Computed values

LiGa2 (Fm-3m) | PBEsol | V/N 17 Å^3/atom
rock-salt CaSe (Fm-3m), at a pressure of 6 GPa | r2SCAN | V/N 24 Å^3/atom
nickeline (NiAs), +1% (0001) biaxial strain | r2SCAN | V/N 14 Å^3/atom [expt.: unstrained NiAs (P63/mmc): volume = 14.07 Å³/atom (diffraction)]
rock-salt PbSe (Fm-3m), +0.75% (001) biaxial strain | WC | V/N 29 Å^3/atom [expt.: unstrained PbSe (Fm-3m): volume = 28.71 Å³/atom (diffraction)]
NbMo (P4/mmm), superlattice with a 3 + 3 repeat | MACE-MPA-0 (machine-learned potential) | V/N 17 Å^3/atom
InAl2N3 (P3m1) | PET-MAD-S 1.6 (machine-learned potential) | V/N 12 Å^3/atom
NiAgRh2 (I4/mmm) | PBEsol | V/N 14 Å^3/atom
Ba2LaSbO6 (R-3) | CHGNet 0.3.0 (machine-learned potential) | V/N 17 Å^3/atom